{"compound": "columbite-type CaNb2O6", "method": "optB88-vdW", "calculated electronic band gap [eV]": 3.74}
{"compound": "rock-salt VO", "system": "based on the r²SCAN + U crystal structure", "method": "G0W0 from r²SCAN", "calculated electronic band gap [eV]": 2.34}
{"compound": "tetragonal Li2EuGeS4", "space_group": "No. 121", "method": "revPBE+D3", "calculated electronic band gap [eV]": 0.13, "observed": "band gap 2.54 eV"}
{"compound": "monoclinic Ca2InNbO6", "space_group": "No. 14", "method": "r²SCAN0", "calculated electronic band gap [eV]": 6.35}
{"compound": "tetragonal Tl2CdSnSe4", "space_group": "No. 121", "method": "HSE06 hybrid DFT", "calculated electronic band gap [eV]": 1.28, "observed": "band gap 1.39 eV (optical)"}
{"compound": "Na2Be4(B2O5)(BO3)2", "space_group": "P1", "method": "vdW-DF3-opt2", "calculated electronic band gap [eV]": 4.88}
{"compound": "orthorhombic BaZn2As2", "system": "at the r²SCAN equilibrium geometry", "method": "HISS", "calculated electronic band gap [eV]": 0.97, "observed": "BaZn2As2 (tetragonal ThCr2Si2-type (beta), I4/mmm): band gap 0.23 eV (ceramic, four-probe dc conductivity)"}
{"compound": "antifluorite Mg2Ge", "space_group": "Fm-3m", "method": "r²SCANh", "calculated electronic band gap [eV]": 0.76, "observed": "band gap 0.57 eV (CaF2 type, indirect, optical)"}
{"compound": "1T-ZrSe2", "space_group": "P-3m1", "method": "r²SCAN0", "calculated electronic band gap [eV]": 2.02, "observed": "band gap 1.12 eV (single crystal, optical absorption)"}
{"compound": "BaTiSi3O9", "space_group": "P-6c2", "method": "vdW-DF2", "calculated electronic band gap [eV]": 2.93}
{"compound": "Cs2ZnGe3Se8", "space_group": "P212121", "system": "on the r2SCAN+rVV10 structure", "method": "r²SCAN0", "calculated electronic band gap [eV]": 3.19, "observed": "band gap 2.31 eV (orthorhombic)"}
{"compound": "orthorhombic Ba2YGaTe5", "space_group": "No. 36", "method": "BLYP", "calculated electronic band gap [eV]": 0.52, "observed": "band gap 1.08 eV (powder, diffuse reflectance)"}
{"compound": "cubic NaClO3", "method": "r²SCAN0", "calculated electronic band gap [eV]": 8.84}
{"compound": "tetragonal RbSn2Br5", "space_group": "No. 140", "method": "r²SCAN0", "calculated electronic band gap [eV]": 3.99, "observed": "band gap 3.08 eV (powder, diffuse reflectance)"}